Simulation summary

formula, space group, system, theory, remark, calculated bandgap [eV], expt.
Cd6S2SeTe3, P3m1, -1% uniaxial strain along [0001], PBEsol, doubtful: the gap is so narrow that the bands may be crossed or inverted, 0.1, -
Ga3BN2P2, Pm, on the lattice of Ga3BN2As2, HSE06, -, 0.0, -
Ni2Ag3, I4/mmm, -, HSE06, doubtful: the cell isn't fully relaxed, 0.0, -
CuAlTe2 (copper aluminum ditelluride), Pmn21, -, SG4, -, 0.2, CuAlTe2 (I-42d): band gap 2.06 eV (approximate)
Sc3Ru2Pt, P4/mmm, -, SCAN, -, 0.0, -
InAl3P2SbAs, Cm, -1% (100) biaxial strain, HSE06, -, 1.6, -
RaSrCaFeSe6, F-43m, -, r2SCAN, -, 0.0, -
cubic lanthanum titanium trioxide, Pm-3m, at p = 16 GPa, HSE06, -, 0.0, "LaTiO3 (orthorhombic perovskite, Pnma) at ambient pressure: band gap 0.2 eV (Mott gap)"
wurtzite aluminum arsenide, -, uniaxially strained by -2% along [0001], GW (G0W0 from PBE), -, 2.2, unstrained AlAs (F-43m): band gap 2.16 eV (298 K)
Zn4Sn3SiP8, C2, -1.2% (001) biaxial strain, HSE06, -, 1.9, -
Ni2PtAl3, Cmmm, constrained to the Ru2PtAl3 lattice, HSE06, -, 0.0, -
PbGe14Si, P3m1, at p = 1 GPa, HSE06, -, 0.0, -
MgSnH6, P312, -, r2SCAN, -, 1.2, -
BiInS3, Cmc21, -, N12-SX, -, 2.4, "BiInS3 (Pnma): band gap 1.3 eV (film, 500 nm, optical absorption)"
CdSn3O4, I4mm, at p = 8 GPa, r²SCAN+D3(BJ), -, 0.4, -
Ag2ZnSiSTe3, Cm, -, HSE06, -, 1.0, -
Be2HgZn2Se5, R3m, +0.75% uniaxial strain along [11-20], r2SCAN, -, 1.0, -
Ba2HfGeO6, P4/mmm, -, HSE06, -, 4.7, -
In5Sn2, C2/m, -, PBEsol, -, 0.0, -
tetragonal zirconia, -, -, DSH, -, 6.6, band gap 5.8 eV (tetragonal)
In4GaScSb6, Pmm2, -, vdW-DF, -, 0.2, -
CoZr4N5, I4/m, spin-paired calculation, LDA, -, 0.0, -
ZnNbVO6, Cm, "+2% uniaxial strain along [100], other dimensions held", M08-HX, -, 7.4, -
Nb3VS10, Pm, -, TASK, -, 1.1, -